Simulation summary

1. Ba<sub>2</sub>PdSe [R-3m]: r2SCAN meta-GGA unit-cell parameter a 4.635 Å, cell length c 23.01 Å, theoretical density 5.355 g/cm³, avg. NN distance r<sub>NN</sub> 3.286 Å
2. Ga3Al2N5 [Imm2]: r2SCAN meta-GGA theoretical min. direct gap 2.963 eV; vs expt.: Al0.4Ga0.6N (alloy, wurtzite, P63mc): band gap = 4.22 eV (film, 295 K, optical transmission)
3. NbO<sub>6</sub>SbSr [P312]: HSE06 hybrid DFT theoretical VBM–CBM gap 4.34 eV
4. NbAs [I41md], +2.4% biaxial strain in the (100) plane: SOGGA11 lowest zone-center optical phonon frequency (negative if imaginary) 132.5 cm^-1